DFT results

According to r2SCAN meta-GGA, CdZn3S3Se [P3m1] has a lattice constant a of 3.934 Å, a lattice constant c of 12.98 Å, a density of 4.618 g/cm³ and a mean distance to the nearest neighbour of 2.376 Å.
At the r2SCAN meta-GGA level, Ta4Au [Fmmm] shows a lattice constant a of 3.443 Å, a lattice constant b of 4.564 Å, a lattice constant c of 22.69 Å, a density of 17.15 g/cm³, a mean distance to the nearest neighbour of 2.831 Å and a mean distance from Ta to its 14 nearest neighbours of 3.042 Å.
In experiments on unstrained ZnTe (zincblende, F-43m), the density is 5.72 g/cm³ (300 K). According to HSE06 hybrid DFT, ZnTe [P6_422] (+1.5% [0001] uniaxial strain) has a lattice constant a of 4.293 Å, a lattice constant c of 9.876 Å, a density of 6.098 g/cm³, a mean distance to the nearest neighbour of 2.705 Å, a shortest distance from Zn to its first shell of neighbours of 2.705 Å and a longest distance from Zn to its first shell of neighbours of 2.705 Å.
According to r2SCAN meta-GGA, ZrAuGa [F-43m] has a lattice constant a of 6.264 Å, a density of 9.674 g/cm³, a mean distance to the nearest neighbour of 2.712 Å, a shortest distance from Au to its first shell of neighbours of 2.712 Å and a longest distance from Au to its first shell of neighbours of 2.712 Å.
According to HSE06 hybrid DFT, Zn2SnSiAs4 [I-42m] (-0.8% (001) biaxial strain) has a lattice constant a of 5.665 Å, a lattice constant c of 11.58 Å, a density of 5.158 g/cm³, a mean distance to the nearest neighbour of 2.422 Å, a shortest distance from Si to its first shell of neighbours of 2.370 Å and a longest distance from Si to its first shell of neighbours of 2.370 Å.
When CaO (Fm-3m) at ambient pressure is measured, a = 4.811 Å. When CaO (cubic, Fm-3m) at ambient pressure is measured, the density is 3.34 g/cm³ (298 K). At the r2SCAN meta-GGA level, CaO (at 8 GPa) shows a lattice constant a of 4.700 Å, a density of 3.588 g/cm³, a mean distance to the nearest neighbour of 2.350 Å, a shortest distance from Ca to its first shell of neighbours of 2.350 Å, a longest distance from Ca to its first shell of neighbours of 2.350 Å and a change in volume of -5.828 %.
At the r2SCAN meta-GGA level, MgZrZn2 [P4/mmm] shows a lattice constant a of 3.135 Å, a lattice constant c of 7.197 Å, a density of 5.782 g/cm³ and a mean distance to the nearest neighbour of 2.830 Å.
According to DFT (PBEsol), Lu2BiSbO6 [R3] (-0.5% (0001) biaxial strain) has a lattice constant a of 5.935 Å, a lattice constant c of 14.95 Å, a density of 8.488 g/cm³, a mean distance to the nearest neighbour of 2.116 Å, a shortest distance from Sb to its first shell of neighbours of 2.071 Å and a longest distance from Sb to its first shell of neighbours of 2.071 Å.
According to r2SCAN meta-GGA, Ga3SiCN3 [Pm] has a lattice constant a of 5.148 Å, a lattice constant b of 3.149 Å, a lattice constant c of 5.464 Å, a density of 5.462 g/cm³, a mean distance to the nearest neighbour of 1.872 Å and a β of the conventional cell of 90.34 °.
At the DFT (PBEsol) level, CuFePtNi3 [P4mm] shows a lattice constant a of 2.592 Å, a lattice constant c of 10.34 Å, a density of 11.72 g/cm³, a mean distance to the nearest neighbour of 2.484 Å and a mean distance from Cu to its 12 nearest neighbours of 2.515 Å.
At the r2SCAN meta-GGA level, InAl2PAs2 [I-4m2] shows a lattice constant a of 4.060 Å, a lattice constant c of 17.26 Å, a density of 4.082 g/cm³, a mean distance to the nearest neighbour of 2.459 Å, a shortest distance from In to its first shell of neighbours of 2.604 Å and a longest distance from In to its first shell of neighbours of 2.604 Å.
According to r2SCAN meta-GGA, LaCo3Cu2 [P6/mmm] has a lattice constant a of 4.980 Å, a lattice constant c of 4.176 Å, a density of 8.199 g/cm³, a mean distance to the nearest neighbour of 2.569 Å and a mean distance from Co to its 8 nearest neighbours of 2.512 Å.
In the lab, unstrained SiC (6H hexagonal, P63mc) shows a = 3.081, c = 15.127 Å (300 K, synchrotron powder XRD). In the lab, unstrained SiC (6H, P63mc) shows a density of 3.218 g/cm³ (300 K, X-ray powder diffraction). According to r2SCAN meta-GGA, 6H-SiC [P63mc] (+3% biaxial strain in the (11-20) plane) has a lattice constant a of 3.142 Å, a lattice constant c of 15.56 Å, a density of 3.060 g/cm³, a mean distance to the nearest neighbour of 1.903 Å, a shortest distance from Si to its first shell of neighbours of 1.903 Å and a longest distance from Si to its first shell of neighbours of 1.945 Å.
According to DFT (PBEsol), AgCuO2 [Pmmm] has a lattice constant a of 2.836 Å, a lattice constant b of 3.328 Å, a lattice constant c of 5.314 Å, a density of 6.735 g/cm³, a mean distance to the nearest neighbour of 1.958 Å and a shortest distance from Ag to another atom of 2.187 Å.
At the HSE06 hybrid DFT level, InGa6P5As2 [R3m] (-1.5% [11-20] uniaxial strain) shows a lattice constant a of 3.945 Å, a lattice constant c of 68.14 Å, a density of 4.591 g/cm³, a mean distance to the nearest neighbour of 2.393 Å, a shortest distance from As to its first shell of neighbours of 2.421 Å and a longest distance from As to its first shell of neighbours of 2.529 Å.
According to r2SCAN meta-GGA, CsLiCu2Br4 [I222] (+1% [100] uniaxial strain) has a lattice constant a of 6.741 Å, a lattice constant b of 8.425 Å, a lattice constant c of 9.125 Å, a density of 3.759 g/cm³, a mean distance to the nearest neighbour of 2.480 Å and a shortest distance from Li to its first shell of neighbours of 2.559 Å.
At the HSE06+D3 level, AsSeBr [P2_1/m] shows a lattice constant a of 6.474 Å, a lattice constant b of 3.780 Å, a lattice constant c of 6.669 Å, a density of 4.759 g/cm³, a mean distance to the nearest neighbour of 2.568 Å and a mean distance from Se to its 3 nearest neighbours of 2.552 Å.
At the HSE06 hybrid DFT level, CdHg2ZnTe4 [P-4m2] shows a lattice constant a of 4.562 Å, a lattice constant c of 12.94 Å, a density of 6.716 g/cm³ and a mean distance to the nearest neighbour of 2.780 Å.
In experiments on MgS (Fm-3m), the density is 2.66 g/cm³ (calculated from X-ray cell). At the r2SCAN meta-GGA level, MgS [P4_2/mnm] shows a lattice constant a of 6.809 Å, a lattice constant c of 4.059 Å, a density of 1.989 g/cm³, a mean distance to the nearest neighbour of 2.427 Å and a shortest distance from Mg to another atom of 2.427 Å.
According to HSE06 hybrid DFT, In2GaAlP4 [P3m1] has a lattice constant a of 4.009 Å, a lattice constant c of 13.23 Å, a density of 4.061 g/cm³, a mean distance to the nearest neighbour of 2.430 Å, a shortest distance from Ga to its first shell of neighbours of 2.385 Å and a longest distance from Ga to its first shell of neighbours of 2.433 Å.
In experiments on ZrO2 (P42/nmc), a = 3.599, c = 5.159 Å (powder X-ray diffraction) and the density is 6.078 g/cm³ (tetragonal, powder, X-ray density, XRD). At the DFT (PBEsol) level, ZrO2 [P42/nmc] shows a lattice constant a of 3.587 Å, a lattice constant c of 5.176 Å, a density of 6.145 g/cm³ and a mean distance from Zr to its 4 nearest neighbours of 2.077 Å.
According to r²SCAN+D3(BJ), Hf2Se3Te [Cm] (at 2 GPa) has a lattice constant a of 13.99 Å, a lattice constant b of 3.765 Å, a lattice constant c of 6.516 Å, a density of 7.888 g/cm³, a mean distance to the nearest neighbour of 2.683 Å and a shortest distance from Se to its first shell of neighbours of 2.638 Å.
According to r2SCAN meta-GGA, Ag2HgSnS3Se [Cm] (+2% [010] uniaxial strain) has a lattice constant a of 8.296 Å, a lattice constant b of 8.328 Å, a lattice constant c of 7.228 Å, a density of 5.748 g/cm³, a mean distance to the nearest neighbour of 2.492 Å and a shortest distance from Sn to its first shell of neighbours of 2.425 Å.
According to r2SCAN meta-GGA, In2NAs [P3m1] has a lattice constant a of 3.889 Å, a lattice constant c of 6.563 Å, a density of 6.155 g/cm³, a mean distance to the nearest neighbour of 2.297 Å, a shortest distance from In to its first shell of neighbours of 2.167 Å and a longest distance from In to its first shell of neighbours of 2.312 Å.
According to HSE06 hybrid DFT, Rb2CaMgF6 [Fm-3m] (at 1.5 GPa) has a lattice constant a of 8.468 Å, a density of 3.821 g/cm³, a mean distance to the nearest neighbour of 2.222 Å, a shortest distance from Mg to its first shell of neighbours of 1.999 Å, a longest distance from Mg to its first shell of neighbours of 1.999 Å and a change in volume of -2.325 %.
According to r2SCAN meta-GGA, Ga2Al2N3P [Pmm2] has a lattice constant a of 3.319 Å, a lattice constant b of 6.688 Å, a lattice constant c of 4.616 Å, a density of 4.318 g/cm³ and a mean distance to the nearest neighbour of 1.982 Å.
According to HSE06 hybrid DFT, CdZnTe2 [Pmm2] (+2% biaxial strain in the (001) plane) has a lattice constant a of 4.568 Å, a lattice constant b of 4.568 Å, a lattice constant c of 18.73 Å, a density of 5.518 g/cm³, a mean distance to the nearest neighbour of 2.745 Å and a shortest distance from Te to its first shell of neighbours of 2.701 Å.
At the r2SCAN meta-GGA level, SiCN2 [Pmn21] shows a lattice constant a of 2.634 Å, a lattice constant b of 4.424 Å, a lattice constant c of 6.131 Å, a density of 3.167 g/cm³, a mean distance to the nearest neighbour of 1.537 Å and a shortest distance from C to its first shell of neighbours of 1.459 Å.
According to r2SCAN meta-GGA, Ti3GaN [Pm-3m] has a lattice constant a of 4.092 Å, a density of 5.509 g/cm³, a mean distance to the nearest neighbour of 2.216 Å and a mean distance from Ga to its 12 nearest neighbours of 2.894 Å.
According to r2SCAN meta-GGA, InAl3P3As [Pmm2] (-0.75% (001) biaxial strain) has a lattice constant a of 3.951 Å, a lattice constant b of 3.951 Å, a lattice constant c of 11.36 Å, a density of 3.407 g/cm³, a mean distance to the nearest neighbour of 2.406 Å and a shortest distance from In to its first shell of neighbours of 2.526 Å.
According to r2SCAN meta-GGA, BaAl2Se2Te2 [Cccm] (-1% [100] uniaxial strain) has a lattice constant a of 6.455 Å, a lattice constant b of 11.94 Å, a lattice constant c of 11.95 Å, a density of 4.361 g/cm³, a mean distance to the nearest neighbour of 2.622 Å and a shortest distance from Ba to its first shell of neighbours of 3.529 Å.
According to r2SCAN meta-GGA, Ti2Cr [Cmcm] (-1.2% [010] uniaxial strain) has a lattice constant a of 3.079 Å, a lattice constant b of 12.67 Å, a lattice constant c of 4.613 Å, a density of 5.453 g/cm³, a mean distance to the nearest neighbour of 2.442 Å and a shortest distance from Ti to its first shell of neighbours of 2.437 Å.